* CuAu-I-type PtMn, at 10 GPa, started as P4/mmm: DFT-PBEsol volume 14 Å³/atom; vs measured: PtMn (P4/mmm) at ambient pressure: volume = 13.79 Å³/atom (diffraction)
* ordered In0.5Ga0.5Se0.25Te0.75 (Fmm2), at 4.5 GPa: DFT (LDA) volume 24 Å³/atom
* 1T-HfSe2 (P-3m1), +1% biaxial strain in the (0001) plane, other dimensions held: vdW-DF2 hole mass (harmonic mean over directions) 0.641 m_e, energy relative to the unstrained cell 2.171 meV/atom, mean in-plane stress, positive in tension 1.228 GPa
* MgTe (Fm-3m): GW (G0W0 from PBE) calculated band gap 1.2 eV; vs measured: MgTe (phase not stated): band gap = 3.49 eV
* Cd2AsCl (P3m1): optB86b-vdW calculated band gap 0.0 eV
* NaGdO2 (I41/amd), +3% biaxial strain in the (001) plane: DFT-PBEsol calculated band gap 3.0 eV
* KLaSn2O6 (Cmmm), on the lattice of KLaTi2O6: PBE0 calculated band gap 5.8 eV
* LiMn4O8 (R-3m): DFT-PBEsol formation energy -1.8 eV/atom
* FeMn3O7 (R-3): PBE+U net magnetic moment 0.5 μB/atom
* RhNiCu (I4mm): DFT (LDA) calculated band gap 0.0 eV
* Cd3Hf2SnO9 (P3m1): DFT-PBEsol formation energy -2.0 eV/atom
* Cd2ZnTe3 (Cm), +1% uniaxial strain along [001]: Stillinger-Weber (force field) volume 32 Å³/atom
* bcc Fe, +2% biaxial strain in the (001) plane: MEAM (force field) energy relative to the unstrained cell 6.512 meV/atom, mean in-plane stress, positive in tension 4.415 GPa
* NiPtCuAl (F-43m): DFT-PBE formation energy -0.5 eV/atom
* MgSnSTe (P4/mmm), at 2 GPa: PET-OMat-S (machine-learned potential) volume 25 Å³/atom
* GeBi2Se2Te2, atomically thin sheet, +1% uniaxial strain in its plane, at right angles to a shortest lattice vector: PET-OMAD-S (machine-learned potential) energy relative to the unstrained cell 0.390 meV/atom, uniaxial stress, positive in tension 0.569 N/m